1. MoAlB MAB phase (Cmcm): r2SCAN enthalpy of formation -0.49 eV per atom; vs expt.: formation enthalpy -132 kJ/mol (layered orthorhombic MoAlB, ceramic, 298 K, thermal analysis and calorimetry with literature data for MoB and Al)
2. ordered CaGe0.5Si0.5N2(1 1 0) (I-4): r²SCAN+rVV10 semilocal IP 4.81 eV, electron affinity at the semilocal level 0.50 eV